We ran HSE on AlCNSi (space group Pmc2$_1$, no. 26) and found that its computed minimum direct band gap is 3.94 eV. When anti-CdCl2-type dicesium oxide is calculated with evGW0 from r2SCAN, the minimum direct band gap (evGW0) is 3.42 eV. In the lab, it shows a smallest direct gap of 2.2 eV (powder, 4.2 K, optical absorption). When Mn3Os4Si (space group Im-3m) is calculated with r²SCAN, the density ρ is 15.03 g/cc, the ΔE vs. competing phases is 6 meV/atom, the cohesive energy per atom is 6.02 eV/atom and the Fermi-level density of states is 0.33 per eV per atom. We ran r2SCAN+rVV10 on alpha-PbO2-type tin(IV) oxide (space group Pbcn, no. 60) (spin-restricted) and found that its computed minimum direct band gap is 2.10 eV. Experiment gives SnO2 (Pbcn) a band gap of 3.74 eV (film, optical transmission). When GeSi4 (space group P41212) is calculated with r2SCAN+rVV10, the atomic volume is 20.9 Å^3/atom. We ran r2SCAN+rVV10 on S$_3$SnTa (space group P$\bar{1}$, no. 2) and found that its bulk elastic modulus is 38 GPa. We ran HSE on AlB$_2$O$_6$Sc (space group R$\bar{3}$, no. 148) and found that its magnetic moment is 0.00 μB/atom. We ran r²SCAN on In$_3$O$_6$Sc (space group R$\bar{3}$, no. 148) and found that its hole self-trapping energy is 0.46 eV and its position of the hole polaron level relative to the valence band edge is 1.35 eV.